Calculated properties

Al4BP5 (R3m)
functional: DD-RSH-CAM
theoretical minimum direct energy gap: 1.933 eV

rocksalt barium oxide (Fm-3m, No. 225), under biaxial strain of -2.4% in the (001) plane
functional: DSH
theoretical minimum direct energy gap: 4.499 eV
measured: unstrained BaO (NaCl type, Fm-3m): smallest direct gap 3.98 eV (single crystal, 2 K, direct gap at X point)

CdHgO2 (R-3m, No. 166)
functional: HSE
theoretical minimum direct energy gap: 1.819 eV

InAlP2 (P3m1, No. 156), under biaxial strain of +3% in the (0001) plane
functional: HSE
theoretical minimum direct energy gap: 2.065 eV
measured: Al0.5In0.5P (alloy, F-43m): smallest direct gap 2.69 eV (film, 5 K)

PbSn2SSe2 (P-3m1, No. 164)
functional: LAK
theoretical minimum direct energy gap: 0.169 eV

MnAlSn (Pnma, No. 62), (001) in-plane biaxial strain of +1.6%, no out-of-plane cell relaxation
functional: HSE
theoretical minimum direct energy gap: 1.840 eV
E_strain: 7.082 meV per atom
mean biaxial stress (tension positive): 4.511 GPa

calcium hexafluorotitanate (CaTiF6) (Fm-3m, No. 225)
functional: TASK
theoretical minimum direct energy gap: 5.955 eV

LuCuO2 (R-3m, No. 166), under biaxial strain of +2% in the (10-10) plane
functional: r2SCAN+D3(BJ)-ATM
theoretical minimum direct energy gap: 2.986 eV

Sr2Hf3O8 (C2/m, No. 12), pressurized to 4.5 GPa
functional: GW (G0W0@HSE06)
theoretical minimum direct energy gap: 6.925 eV

Cs2AgCl7 (I4/mmm, No. 139), +2.4% strain along the [001] axis, no transverse cell relaxation
functional: SCAN
theoretical minimum direct energy gap: 1.165 eV

Au2HgCl2Br2 (C2, No. 5), lattice parameters set to Ag2HgCl2Br2 values
functional: r²SCAN
theoretical minimum direct energy gap: 1.801 eV

Pb3Sn2ZnTe6 (C2/m, No. 12)
functional: HSE
theoretical minimum direct energy gap: 0.791 eV

HfZr2C3 (P3m1, No. 156), under biaxial strain of -0.8% in the (0001) plane
functional: HSE
theoretical minimum direct energy gap: 0.876 eV
E_strain: 1.673 meV per atom
mean biaxial stress (tension positive): -2.088 GPa

osmium tetroxide (OsO4) (I-42m, No. 121), pressurized to 8 GPa
functional: r2SCAN+rVV10+SOC
theoretical minimum direct energy gap: 3.127 eV

Mg5Se2Te3 (I-4m2)
functional: HISS
theoretical minimum direct energy gap: 3.458 eV
Hill shear modulus: 15.21 GPa
Young's modulus E in the Hill approximation: 40.81 GPa
C11: 68.51 GPa
C12: 25.06 GPa
C13: 37.06 GPa

RhAl3S6 (R-3), -0.8% uniaxial strain along [0001]
functional: DD-RSH-CAM
theoretical minimum direct energy gap: 2.379 eV

OsRuP4 (P2/m, No. 10)
functional: GLLB-SC
theoretical minimum direct energy gap: 1.516 eV

zinc-blende GaSb (F-43m), +2.4% biaxial strain in the (111) plane
functional: SCAN0
remark: doubtful
theoretical minimum direct energy gap: 0.937 eV
measured: unstrained GaSb (cubic, F-43m): band gap 0.7 eV (300 K)

MgBiO3 (R-3, No. 148)
functional: HISS
theoretical minimum direct energy gap: 3.180 eV
direction-averaged hole mass m_h (harmonic mean): 1.479 m₀
Hill shear modulus: 79.02 GPa
Young's modulus E in the Hill approximation: 201.9 GPa
C11: 265.9 GPa
C12: 102.2 GPa

hexagonal germanium dioxide, +1.6% strain along the [1-100] axis, no transverse cell relaxation
functional: HSE
theoretical minimum direct energy gap: 5.506 eV
measured: unstrained GeO2 (hexagonal, quartz type, P3121): band gap 6.6 eV

BaScGeF (P4/nmm, No. 129), under biaxial strain of +2% in the (110) plane
functional: r²SCAN
theoretical minimum direct energy gap: 0.935 eV

CsScS2 (P6_3/mmc, No. 194), uniaxially strained by -4.5% along [1-100]
functional: HSE
theoretical minimum direct energy gap: 3.302 eV
E_strain: 13.13 meV per atom
uniaxial stress (tension positive): -3.606 GPa

MgZn4Te5 (I-4m2, No. 119)
functional: HSE
theoretical minimum direct energy gap: 2.335 eV

HgMg3STe3 (P3m1, No. 156)
functional: HSE
theoretical minimum direct energy gap: 1.377 eV
direction-averaged hole mass m_h (harmonic mean): 0.287 m₀